* Li₆Ag₂B (Fm-3m): DFT-r2SCAN enthalpy of formation 0.23 eV per atom
* SrYAu2Cu2 (P-3m1): DFT-r2SCAN ρ0 × λ (∥ c) 19.16 10⁻¹⁶ Ω m²
* 2H-tungsten diselenide: rVV10 V/N 21.4 A^3/atom [lab value: volume = 20.15 Å³/atom (diffraction)]
* V₄AuSiC₂ (P-6m2): DFT-PBEsol bulk modulus B 216 GPa
* rutile GeO2 (P42/mnm): PBE0 computed minimum direct band gap 4.415 eV [lab value: band gap = 4.68 eV (rutile, 10 K, optical absorption)]
* ditantalum nitride (Ta₂N) (P6₃/mmc), using the Re₂N cell parameters: DFT-HSE06 computed bandgap energy 0.00 eV [lab value: unstrained Ta2N (phase not stated): band gap = 0 eV (metallic, no gap)]
* CdRh₂Al (Fm-3m): DFT-PBEsol enthalpy of formation -0.53 eV per atom
* alpha-titanium (P6₃/mmc), +0.5% strain applied along the [11-20] axis: MACE-MPA-0 (machine-learned potential) V/N 17.3 A^3/atom [lab value: unstrained Ti (P63/mmc): volume = 17.64 Å³/atom (diffraction)]
* SrMgGa₂ (Fm-3m): TPSS V/N 23.5 A^3/atom
* Ge5Si2C (Cmm2): DFT-r2SCAN enthalpy of formation 0.26 eV per atom
* TiAs2S6 (R3), +1.5% biaxial strain in the (0001) plane, other dimensions held: rVV10 minimum optical phonon frequency ω_min at the Γ point (imaginary modes negative) 85.47 1/cm
* ordered CdSe₀.₃₇₅Te₀.₆₂₅ (P3m1): DFT-r2SCAN V/N 32.8 A^3/atom
* CsAgPo (P4/nmm): rSCAN V/N 38.8 A^3/atom
* Mg₂YPd₃ (P4/mmm): HSE12s V/N 17.9 A^3/atom
* BaNi₃Ag₂ (P6/mmm), using the BaPt₃Ag₂ cell parameters: vdW-DF2 magnetic moment per atom 0.15 Bohr magnetons per atom
* VPtAl₂ (P4/mmm): LDA (VWN) DOS within ~0.2 eV of EF 0.683 states/eV per atom, avg. Fermi velocity vF 3.288 10⁵ m/s